As measured, unstrained GaN (F-43m) has a highest zone-centre phonon of 552 cm⁻¹. With PET-OMat-S (machine-learned potential), we obtain for rock-salt GaN (Fm-3m) (+4.5% biaxial strain in the (110) plane) (remark: without LO-TO splitting) a highest-frequency Γ mode without LO–TO splitting of 166 cm⁻¹.

With hybrid DFT (HSE06), we obtain for A15 Mo$_{3}$Sn (-3% biaxial strain in the (001) plane) a volume per atom of 16 Å^3/atom.

Calculations on ScRhNiIn (F$\bar{4}$3m, no. 216) with hybrid DFT (HSE06) (remark: without LO-TO splitting) yield a highest-frequency Γ mode without LO–TO splitting of 235 cm⁻¹.

With hybrid DFT (HSE06), we obtain for Ag2CuSbO4 (P1, no. 1) (remark: doubtful) a calculated band gap E$_{g}$ of 0.4 eV.